DFT results

We ran r2SCAN+U ΔSCF, scaled to measurement on pyrochlore Gd2Hf2O7 and found that its est. first 4f-to-5d transition energy of Ce(III) in absorption is 3.41 eV. When tetragonal CaAl2O4 (P4_122) is calculated with r2SCAN+U ΔSCF, scaled to measurement, the est. first 4f-to-5d transition energy of Ce(III) in absorption is 2.44 eV. We ran r2SCAN+U ΔSCF, scaled to measurement on monoclinic SrMg2Ga2N4 (Cm) and found that its est. first 4f-to-5d transition energy of Ce(III) in absorption is 2.43 eV. When Lu2Si2O7 (C2/m) is calculated with r2SCAN+U ΔSCF, scaled to measurement, the est. first 4f-to-5d transition energy of Ce(III) in absorption is 3.52 eV. When β-CaAlF5 is calculated with r2SCAN+U ΔSCF, scaled to measurement, the est. first 4f-to-5d transition energy of Ce(III) in absorption is 4.43 eV. We ran r2SCAN+U ΔSCF, scaled to measurement on Sr3Sc4O9 (R3) and found that its est. first 4f-to-5d transition energy of Ce(III) in absorption is 2.76 eV. We ran PBEsol ΔSCF, scaled to measurement on orthorhombic Gd(SeO3)Cl (Pnma) and found that its est. first 4f-to-5d transition energy of Ce(III) in absorption is 3.73 eV. When Ca2PI (R-3m) is calculated with r2SCAN+U ΔSCF, scaled to measurement, the est. first 4f-to-5d transition energy of Ce(III) in absorption is 2.36 eV. We ran PBEsol ΔSCF, scaled to measurement on Sr3B2S6 (C2/c) and found that its est. first 4f-to-5d transition energy of Ce(III) in absorption is 2.81 eV. We ran r2SCAN+U ΔSCF, scaled to measurement on tetragonal Ca3Al2O6 (I4/mmm) (site: Ca1) and found that its est. first 4f-to-5d transition energy of Ce(III) in absorption is 1.75 eV. When monoclinic LaB3O6 (C2/c) is calculated with r2SCAN+U ΔSCF, scaled to measurement, the est. first 4f-to-5d transition energy of Ce(III) in absorption is 4.64 eV. We ran r2SCAN+U ΔSCF, scaled to measurement on SrGaAlS4 (Fddd) and found that its est. first 4f-to-5d transition energy of Ce(III) in absorption is 3.06 eV.